{"compound": "Na3VOS3", "space_group": "Cmc21", "method": "r2SCAN meta-GGA", "mean atomic volume [Å³ per atom]": 21.0, "lab value": "volume = 21.35 Å³/atom (diffraction)"}
{"compound": "SrPd2P2", "space_group": "P4/nmm", "method": "r2SCAN meta-GGA", "mean atomic volume [Å³ per atom]": 18.1, "lab value": "SrPd2P2 (I4/mmm): volume = 17.48 Å³/atom (diffraction)"}
{"compound": "ZrIrGe", "space_group": "Pnma", "system": "no spin", "method": "r2SCAN meta-GGA", "mean atomic volume [Å³ per atom]": 17.2}
{"compound": "YOBr", "space_group": "P4/nmm", "method": "r2SCAN meta-GGA", "mean atomic volume [Å³ per atom]": 21.1}
{"compound": "LaRh2Ge2", "space_group": "I4/mmm", "method": "r2SCAN meta-GGA", "mean atomic volume [Å³ per atom]": 18.7}
{"compound": "orthorhombic Ni2Ge", "method": "r2SCAN meta-GGA", "mean atomic volume [Å³ per atom]": 11.6}
{"compound": "Tl2AlTeI3", "space_group": "P21", "method": "r2SCAN meta-GGA", "mean atomic volume [Å³ per atom]": 41.6}
{"compound": "YPI", "space_group": "C2/m", "method": "r2SCAN+rVV10", "mean atomic volume [Å³ per atom]": 31.4}
{"compound": "CuAlSnSe4", "space_group": "I-4", "method": "r2SCAN+rVV10", "mean atomic volume [Å³ per atom]": 24.6}
{"compound": "BaCu2", "space_group": "P6/mmm", "method": "DFT (PBE)", "mean atomic volume [Å³ per atom]": 25.1}
{"compound": "Pt5Bi", "space_group": "C2/m", "method": "r2SCAN+rVV10", "mean atomic volume [Å³ per atom]": 17.0}
{"compound": "LiPd2CuH2", "space_group": "Cmmm", "method": "r2SCAN+rVV10", "mean atomic volume [Å³ per atom]": 9.8}
{"compound": "KRh2B2H", "space_group": "P4/mmm", "method": "r2SCAN meta-GGA", "mean atomic volume [Å³ per atom]": 15.1}
{"compound": "Li7O2I3", "space_group": "I4/mmm", "method": "r2SCAN+D4", "mean atomic volume [Å³ per atom]": 16.7}
{"compound": "Hf2CS2", "space_group": "R3m", "system": "treated as non-magnetic", "method": "r2SCAN+rVV10", "mean atomic volume [Å³ per atom]": 18.2}
{"compound": "UMg2Pt2", "space_group": "I4/mmm", "method": "r2SCAN meta-GGA", "mean atomic volume [Å³ per atom]": 18.9}